Computed values

Q: What does PBEsol give for V2MoO8 [Cmm2]?
A: The V/N is 13 Å³ per atom.
Measurements on V2MoO8 (Cmm2) find a volume of 13.18 Å³/atom (diffraction).

Q: What does rVV10 give for monoclinic Mo3 Nb2 Se10 [Cm] (-2.4% biaxial strain in the (001) plane)?
A: The V/N is 21 Å³ per atom.

Task: estimate the optB88-vdW result for orthorhombic S4 Se4 Ta1 W3 [Imm2] (remark: doubtful: it includes the strain energy of another functional's geometry).
Answer: heat of formation -0.8 eV atom⁻¹

Task: estimate the evGW@r²SCAN result for cotunnite (plumbous chloride) [Pnma] (+0.75% shear strain between [010] and [100]).
Answer: calculated E_g 5.8 eV
When PbCl2 (Pnma) is measured, the band gap is 4.86 eV (probably a direct gap, at an unstated temperature, from optical spectra, on microcrystals embedded in NaCl).